DFT results

| Compound | Space group | System | Theory | Remark | Result | measured |
|---|---|---|---|---|---|---|
| BaNi₂GeSi | I4mm, no. 107 | - | r2SCAN meta-GGA | - | calculated band gap 0.0 eV | - |
| copper(II) oxide | P4₂/mmc, no. 131 | biaxial ε_∥ = +0.5%, (001) plane | DFT-LDA | without LO-TO splitting | highest zone-center phonon 566 cm-1 | unstrained CuO (monoclinic tenorite, C2/c): highest zone-centre phonon = 633.5 cm⁻¹ (powder, in situ Raman) |
| NaBiPb₂O₆ | P4mm, no. 99 | - | SevenNet-0 (machine-learned potential) | - | volume 17 Å³/atom | - |
| ordered In₀.₅Al₀.₅Se | Cm, no. 8 | +2% axial strain along [100] at fixed cross-section | PBE+D3(BJ) | - | electron effective mass 0.30 m_e | - |